* Mo2WSn6 (space group C222): PBE (remark: doubtful: it includes the strain energy of another functional's geometry) E_f 0.32 eV/atom
* rhombohedral CoNi (space group R-3m): optB88-vdW DOS within ~0.2 eV of E_F 1.137 states/eV per atom, Fermi-surface average of v_F 3.304 10⁵ m/s, spin polarisation in the vicinity of the Fermi level -72.42 %, highest spin magnetic moment among all atomic sites 1.584 μB [measured: CoNi (alloy, Fm-3m): ordered moment = 1.8 μB (for Co, neutron diffuse scattering)]
* ferroelectric LiNbO3(11-20) surface, 7.6 Å thick film: LDA average nearest-neighbor distance 1.872 angstrom, vertical distance between the film's topmost and bottommost nuclei 7.721 angstrom, separation of the closest pair of atoms 1.757 angstrom
* cubic VZn3 (space group Pm-3m): PBEsol volume 13.3 Å³/atom [measured: volume = 14.24 Å³/atom (diffraction)]
* monoclinic HfN2SZr (space group Cm): PBEsol average electron effective mass 0.58 m₀
* β-N4Si3(0001) surface (space group P63/m), 4.4 Å thick film: HSE06@PBE ionization potential (IP) 6.75 eV
* HfSSe, two-dimensional structure: PBE conduction band minimum below the vacuum level 5.09 eV
* monoclinic MoTe2, two-dimensional structure, 2L: PBE+D3(BJ) DOS within ~0.2 eV of E_F 0.310 states/eV per atom